compound & space group & system & theory & remark & result & measured \\
\hline
BiSbS3 & C2/m & two-dimensional (2D) nanosheet, 1-layer slab & PBE+D3(BJ) & - & electron affinity (EA) 5.18 eV & - \\
SrZrO3 & Pnma & (1 0 0) face, 11.8 Å thick & rigid-ion Morse (force field) & - & surface energy γ 1.88 J/m2 & - \\
YInSc8Ga2N12 & C2/m & - & r2SCAN & - & hole eff. mass (directional harmonic avg.) 0.403 m_e & - \\
Si2GeN4 & P1 & neutral N vacancy (site 9 of 16), 28-atom cell, from the pure elements & PBEsol & - & formation energy E_f 4.18 eV & - \\
CdZnSeTe & P3m1 & antimony replacing tellurium (next to 3 Cd and 1 Zn), 25% Sb doping & LDA & doubtful & total magnetization of the cell 0.182 μ_B; largest local magnetic moment (spin contribution) 0.060 μ_B & - \\
β-KBiS2 & - & (11-20) face, 4.2 Å thick & HSE06@PBE & - & computed Eg (direct) 3.167 eV & bulk KBiS2 (alloy, Fm-3m): band gap 1.23 eV (diffuse reflectance) \\
Al2AsSb & P1 & neutral antimony on the aluminum site (site 2 of 6), 24-atom host supercell & PBE & - & average nearest-neighbor outward relaxation at the defect site 0.244 angstrom; maximum displacement of a host atom from its unrelaxed position 0.643 angstrom & - \\
Zn4Te3Se & P-43m & - & MACE-MPA-0 (machine-learned potential) & - & Hill shear modulus 21.19 GPa; VRH Young's modulus 55.34 GPa; largest normal-mode wavenumber at the simulation cell's Brillouin-zone center 175.9 1/cm; mixing energy relative to ZnTe and ZnSe in the F-43m structure 16.59 meV per atom; VRH Poisson's ratio 0.306; isotropic aggregate VP 3.777 km s⁻¹ & - \\
CsRbO6Cl2 & R3m & neutral Cl vacancy (site 2 of 2), 30-atom cell, from the pure elements & MACE-MPA-0 (machine-learned potential) & - & formation energy E_f 1.51 eV & - \\
L11 NiCu & R-3m & - & PBEsol & - & a-axis lattice constant 2.473 angstrom; c lattice constant 12.20 angstrom; ρ_calc 9.425 g cm⁻³; nearest-neighbor distance averaged over all atoms 2.473 angstrom; min. internuclear distance 2.473 angstrom & - \\
CoFe & - & film, in (110) orientation,, about 12 Å thick, with platinum in place of the outermost iron & PBE & - & electronic density of states near the Fermi level (within about 0.2 eV) 0.789 states/eV per atom; degree of spin polarisation around EF -43.81 %; largest local magnetic moment (spin contribution) 2.712 μ_B & - \\
CsRbSn4Cl5Br5 & P1 & - & PBEsol & - & heat of formation -1.42 eV/atom & - \\
InGa3As2Sb2 & P3m1 & under +1.6% of biaxial strain in the (0001) plane & PBE & - & a-axis lattice constant 4.360 angstrom; c lattice constant 14.15 angstrom & - \\
Ti3Pd5 & P4/mmm & (1 1 0) face, 7.0 Å thick & r2SCAN & - & E_vac − EF 4.40 eV & - \\
CsYHgS3 & Cmcm & - & r2SCAN & - & average volume per atom 29.0 A^3/atom & - \\
SnSiGe2 & I-42d & (1 1 0) face, hydrogen-terminated film, 4.2 Å thick & HSE06@PBE & - & electron affinity (EA) 2.92 eV & - \\